DFT results

formula & symmetry & case & expt. & functional & remark & result \\
\hline
Sc2YInO6 & R3 & +1.5% biaxial strain in the (0001) plane & - & PBEsol & - & theoretical band gap 3.38 eV \\
tin strontium zirconium oxide (SnSrZr2O6) & #38 & - & - & vdW-DF2 & doubtful & harmonic mean of the directional hole effective masses 3.040 m₀ \\
aluminum tantalate & #12 & - & - & r2SCAN & - & theoretical smallest direct gap 4.839 eV \\
Mn3FeSi4 & R3 & - & - & PBE & - & magnetization M 0.38 Bohr magnetons per atom \\
gallium aluminum phosphide (GaAl4P5) & #44 & P = 0.5 GPa & - & revTPSS & doubtful & me* 0.32 m₀ \\
AlGa2NAs2 & #6 & - & - & HSE06+D3(BJ) & - & theoretical smallest direct gap 0.226 eV \\
TiZr5N6 & P-6m2 & - & - & optB88-vdW & doubtful: it includes the strain energy of another functional's geometry & formation energy -1.92 eV atom⁻¹ \\
AlZr2NbO8 & I-4 & -3% uniaxial strain along [001] & - & GLLB-SC & - & theoretical smallest direct gap 5.346 eV \\
CuPt-ordered GaInSb2 & - & - & - & WC & without LO-TO splitting & highest optical phonon frequency at Γ 210 1/cm \\
hafnium zirconium titanium nitride (HfZr2Ti2N5) & #166 & +2% strain along the [0001] axis, no transverse cell relaxation & - & PBEsol & - & electronic density of states near the Fermi level (within about 0.2 eV) 0.365 states/eV per atom; strain-induced change in total energy 5.858 meV atom⁻¹; uniaxial stress (tension positive) 8.980 GPa \\
beryllium zinc oxide (BeZnO2) & #156 & -1% [1-100] uniaxial strain & - & LDA & - & theoretical smallest direct gap 2.087 eV \\
lead manganese selenide (PbMnSe2) & #141 & - & - & PW91 & - & max. atomic spin moment ms 4.317 μ_B \\
Hg5S2Se3 & #119 & - & - & optB86b-vdW & - & formation energy -0.15 eV atom⁻¹ \\
zincblende indium phosphide & #216 & -2.25% [110] uniaxial strain & unstrained InP (zinc blende, F-43m): highest zone-centre phonon = 302 cm⁻¹ (confocal micro-Raman) & GFN1-xTB (tight binding) & without LO-TO splitting & highest optical phonon frequency at Γ 339 1/cm \\
cubic perovskite BaMoO3 & Pm-3m & +3% biaxial strain in the (110) plane & - & PBE & - & electronic density of states near the Fermi level (within about 0.2 eV) 0.426 states/eV per atom; strain-induced change in total energy 20.63 meV atom⁻¹; ⟨σ∥⟩ (tension positive) 8.046 GPa \\
smithsonite (zinc carbonate) & - & +0.5% [1-100] uniaxial strain & - & PET-MAD-S 1.6 (machine-learned potential) & - & strain-induced change in total energy 0.123 meV atom⁻¹; uniaxial stress (tension positive) 0.880 GPa \\
holmium bismuthide & #225 & under +3% shear between [110] and [001] & unstrained HoBi (tetragonally distorted rock-salt, antiferromagnetic, Fm-3m): ordered moment = 10.3 μB (single crystal, for Ho, single-crystal neutron diffraction refinement) & PBE & - & electronic density of states near the Fermi level (within about 0.2 eV) 8.905 states/eV per atom; average Fermi velocity 0.338 10⁵ m/s; spin polarisation near the Fermi level -96.08 %; max. atomic spin moment ms 3.629 μ_B \\
ScInN2 & P4/mmm & - & - & WC & - & me* 0.10 m₀ \\
boron nitride & - & 2D sheet & - & PBEsol & without LO-TO splitting & highest optical phonon frequency at Γ 1366 1/cm \\
ruthenium cobalt silicide (RuCoSi4) & #166 & - & - & PBE & - & volume per atom 14.0 A^3/atom \\
Hf2NO & #166 & - & - & MACE-MPA-0 (machine-learned potential) & - & volume per atom 11.9 A^3/atom \\
intermetallic PdMn & #123 & - & a = 2.877, c = 3.585 Å (diffraction) & PBEsol & doubtful: the run may have ended in a false, metastable or unconverged electronic or spin state & theoretical density 9.608 g cm⁻³; mean nearest-neighbour (NN) spacing 2.671 angstrom; unit cell dimension a 2.773 angstrom; cell parameter along the c axis 3.626 angstrom; mean bond length between the Pd site and its 12 nearest neighbours 2.705 angstrom \\
Ba2AlTaO6 & P4/mmm & - & - & SevenNet-0 (machine-learned potential) & - & formation energy -2.99 eV atom⁻¹ \\
intermetallic TaNb2MoCo8 & #115 & - & - & PBE & doubtful & magnetization M 0.40 Bohr magnetons per atom \\
α-GeTe & R3m & -1.5% biaxial strain in the (0001) plane & unstrained GeTe (Fm-3m): volume = 27.27 Å³/atom (diffraction) & revPBE & - & volume per atom 29.3 A^3/atom \\
GeTi2O6 & #5 & - & - & WC & doubtful: it includes the strain energy of another functional's geometry & formation energy -2.52 eV atom⁻¹ \\
NiSrGe2O6 & #15 & - & - & PBE+U & - & volume per atom 12.9 A^3/atom \\
lithium lead gallium telluride (Li3PbGaTe4) & #215 & - & - & r2SCAN & - & theoretical band gap 0.79 eV \\
VPO5 & C2/m & +3% shear strain between [010] and [100] & - & PET-OMAD-S (machine-learned potential) & - & strain-induced change in total energy 0.203 meV atom⁻¹; τ 0.193 GPa \\
CuNi3In2 & P-6m2 & - & - & PBE & - & volume per atom 16.4 A^3/atom \\
silver(II) oxide & #131 & -1.6% (001) biaxial strain & - & PBEsol & - & frequency of the lowest Γ-point optical mode (negative values denote imaginary frequencies) 115.5 1/cm \\
intermetallic Ir5CoAl6 & #65 & - & - & r2SCAN & - & theoretical band gap 0.00 eV \\